DFT results

[HSE] O-substituted wurtzite Al0.83Sc0.17N (anion-site fraction 12.5%) with compensating cation vacancies (cation-site fraction 4.17%), stress-free, one quasi-random Al38Sc8N42O6 cell (remark: not checked against measurements): a-axis lattice constant = 3.188 Å, c = 4.963 Å
[GGA-PBEsol] GaN (wurtzite), La content 8.33% of cation sites, (0001) film at 0% biaxial strain, one quasi-random Ga44La4N48 cell (remark: not checked against measurements): a-axis lattice constant = 3.253 Å, c = 5.254 Å
[RPBE] half-Heusler MgCuSn: cell parameter a = 6.3156 Å [experimental value: a = 6.262 Å (MgAgAs type)]
[r²SCAN] h-BN-like Al0.67Sc0.33N with 16.7% Ga substitution on the cation sublattice, layers constrained to be planar, clamped to the wurtzite phase's (0001) plane at +2% biaxial strain, one quasi-random Al24Sc16Ga8N48 cell (remark: not checked against measurements): a-axis lattice constant = 3.338 Å, c = 4.490 Å
[LDA] rutile cell of 8 TiO2 formula units with substitution of 1 Er for Ti and 1 F for O, lowest arrangement found, stress-free, space group Cm, the ideal rutile cell's axes a ≤ b (remark: not checked against measurements): a-axis lattice constant = 4.624 Å, unit cell parameter b = 4.624 Å, lattice constant c = 2.990 Å, unit-cell volume per formula unit (V/Z) = 31.95 Å^3, largest cell-angle deviation Δθ_max from 90° = 2.1 deg
[r2SCAN+rVV10] BaZrO3 crystallized in a perovskite lattice, (001) film at -3% biaxial strain, space group I4/mcm, pseudocubic axes a ≤ b (remark: not checked against measurements): a-axis lattice constant = 4.068 Å, unit cell parameter b = 4.068 Å, lattice constant c = 4.283 Å, unit-cell volume per formula unit (V/Z) = 70.88 Å^3, mean octahedron–anion–octahedron bond angle = 168.8 deg
[GGA-PBEsol] layered hexagonal (held flat) GaN with Sc on 33.3% of the cation sites, clamped to the wurtzite phase's (0001) plane at +2% biaxial strain, one quasi-random Ga32Sc16N48 cell (remark: not checked against measurements): a-axis lattice constant = 3.365 Å, c = 4.684 Å
[LDA] (001) TiO2/SiO2 SL (anatase), 3 and 1 cation planes in turn, stress-free, space group C2, the ideal anatase cell's axes a ≤ b (remark: not checked against measurements): a-axis lattice constant = 3.581 Å, unit cell parameter b = 3.581 Å, lattice constant c = 9.630 Å, unit-cell volume per formula unit (V/Z) = 30.79 Å^3, largest cell-angle deviation Δθ_max from 90° = 3.1 deg
[r²SCAN] (Zn, Nb) co-doped layered hexagonal GaN with 8.33% Zn and 4.17% Nb on the cation sites, layers held flat, stress-free, one quasi-random Ga42Zn4Nb2N48 cell (remark: not checked against measurements): a-axis lattice constant = 3.316 Å, c = 4.772 Å
[LDA] layered hexagonal (held flat) ZnO with Mg on 33.3% of the cation sites, clamped to the wurtzite phase's (0001) plane at -1% biaxial strain, one quasi-random Zn32Mg16O48 cell (remark: not checked against measurements): a-axis lattice constant = 3.173 Å, c = 4.653 Å
[r2SCAN+rVV10] Zn-doped anatase TiO2 with 1 Zn substituting for Ti and 1 oxygen vacancy per 12 formula units, lowest arrangement found, stress-free, space group Cm, the ideal anatase cell's axes a ≤ b (remark: not checked against measurements): a-axis lattice constant = 3.726 Å, unit cell parameter b = 3.805 Å, lattice constant c = 9.807 Å, unit-cell volume per formula unit (V/Z) = 34.76 Å^3, largest cell-angle deviation Δθ_max from 90° = 0.6 deg
[r²SCAN] AlN (wurtzite), Gd content 25% of cation sites, stress-free, one quasi-random Al36Gd12N48 cell (remark: not checked against measurements): a-axis lattice constant = 3.293 Å, c = 5.177 Å
[LDA] rock salt GaN with Zn on 4.17% of the cation sites and O on 4.17% of the anion sites, stress-free, one quasi-random Ga46Zn2N46O2 cell (remark: not checked against measurements): a-axis lattice constant = 4.186 Å
[r2SCAN+rVV10] wurtzite Al0.75Sc0.25N with La on 8.33% of the cation sites, (0001) film at 0% biaxial strain, one quasi-random Al32Sc12La4N48 cell (remark: not checked against measurements): a-axis lattice constant = 3.292 Å, c = 5.093 Å
[RPBE] lanthanum bismuthide [Fm-3m] (remark: without dispersion, so weakly bound layers or chains may lie too far apart): cell parameter a = 6.727 Å [experimental value: a = 6.578 Å (NaCl type)]
[GGA-PBEsol] Al0.67Sc0.33N (wurtzite), B content 4.17% of cation sites, stress-free, one quasi-random Al30Sc16B2N48 cell (remark: not checked against measurements): a-axis lattice constant = 3.271 Å, c = 4.894 Å
[GGA-PBEsol] ScAu2In [Fm-3m]: cell parameter a = 6.686 Å [experimental value: a = 6.692 Å (diffraction)]
[r²SCAN] Nb3Ga2 [P4/mbm]: cell parameter a = 6.905 Å, lattice constant c = 3.511 Å [experimental value: a = 6.922, c = 3.5 Å (diffraction)]
[GGA-PBEsol] polar orthorhombic (Pca21) Hf0.5Zr0.5O2 with Ce on 6.25% of the cation sites, (001) film at 0% biaxial strain, one quasi-random Hf15Zr15Ce2O64 cell (remark: not checked against measurements): a-axis lattice constant = 5.260 Å, b-axis lattice parameter = 5.061 Å, c = 5.084 Å
[GGA-PBEsol] polar orthorhombic (Pca21) HfO2 with Gd on 12.5% of the cation sites and compensating vacancies on 3.12% of the O sites, (001) film at +2% biaxial strain, one quasi-random Hf28Gd4O62 cell (remark: not checked against measurements): a-axis lattice constant = 5.355 Å, b-axis lattice parameter = 5.165 Å, c = 5.055 Å
[r²SCAN] layered h-AlN (constrained flat) with 16.7% B on the cation sublattice and the dopants restricted to every other c-plane, stress-free, Al40B8N48 cell (remark: not checked against measurements): a-axis lattice constant = 3.204 Å, c = 4.238 Å
[GGA-PBEsol] polar orthorhombic (Pca21) Hf0.5Zr0.5O2 with La on 6.25% of the cation sites and compensating vacancies on 1.56% of the O sites, (111) film at -2% biaxial strain, one quasi-random Hf15Zr15La2O63 cell (remark: not checked against measurements): a-axis lattice constant = 5.224 Å, b-axis lattice parameter = 5.038 Å, c = 5.091 Å
[GGA-PBEsol] NaCl-type AlN with 4.17% Zn and 4.17% Ti substitution on the cation sublattice, stress-free, one quasi-random Al44Zn2Ti2N48 cell (remark: not checked against measurements): a-axis lattice constant = 4.068 Å
[LDA] zinc-blende-type AlN alloyed with Er at a cation fraction of 25%, stress-free, one quasi-random Al36Er12N48 cell (remark: not checked against measurements): a-axis lattice constant = 4.535 Å
[GGA-PBEsol] SrTiO3 crystallized in a perovskite lattice, (001) film clamped to the lattice of SrMoO3, space group Ima2, pseudocubic axes a ≤ b (remark: not checked against measurements): a-axis lattice constant = 3.951 Å, unit cell parameter b = 3.951 Å, lattice constant c = 3.844 Å, unit-cell volume per formula unit (V/Z) = 60.02 Å^3, mean octahedron–anion–octahedron bond angle = 168.6 deg
[r2SCAN+rVV10] TiO2 with a rutile-type crystal structure, (100) film clamped to the lattice of WO2, space group C2, the ideal rutile cell's axes (remark: not checked against measurements; one mode may be slightly unstable): a-axis lattice constant = 4.538 Å, unit cell parameter b = 4.887 Å, lattice constant c = 2.772 Å, unit-cell volume per formula unit (V/Z) = 30.74 Å^3, largest cell-angle deviation Δθ_max from 90° = 0.1 deg
[GGA-PBEsol] AlN (wurtzite), Sb content 4.17% of cation sites, stress-free, one quasi-random Al46Sb2N48 cell (remark: not checked against measurements): a-axis lattice constant = 3.128 Å, c = 5.054 Å
[LDA] Ca/Si co-substituted wurtzite AlN with cation-site fractions of 16.7% Ca and 16.7% Si, (0001) film at -2% biaxial strain, one quasi-random Al32Ca8Si8N48 cell (remark: not checked against measurements): a-axis lattice constant = 3.099 Å, c = 5.108 Å
[r²SCAN] CaAg2 [Imma], axes a < b < c: cell parameter a = 4.684 Å, unit-cell parameter b = 7.270 Å, lattice constant c = 8.118 Å [experimental value: a = 4.68, b = 7.26, c = 8.14 Å (diffraction, on the paper's own axes)]
[HSE] Hf0.5Zr0.5O2 (polar orthorhombic, Pca2_1) with Sc on 6.25% of cation sites and O-site vacancies of which 1.56% of O sites are compensating and 1.56% uncompensated, stress-free, one quasi-random Hf15Zr15Sc2O62 cell (remark: not checked against measurements): a-axis lattice constant = 5.250 Å, b-axis lattice parameter = 5.046 Å, c = 5.075 Å
[r²SCAN] polar orthorhombic (Pca21) Hf0.5Zr0.5O2 with Sr on 3.12% of the cation sites and compensating vacancies on 1.56% of the O sites, (111) film at +2% biaxial strain, one quasi-random Zr16Hf15SrO63 cell (remark: not checked against measurements): a-axis lattice constant = 5.323 Å, b-axis lattice parameter = 5.101 Å, c = 5.134 Å
[LDA] wurtzite ZnO with Cd on 25% of the cation sites, (0001) film at +2% biaxial strain, one quasi-random Zn36Cd12O48 cell (remark: not checked against measurements): a-axis lattice constant = 3.344 Å, c = 5.131 Å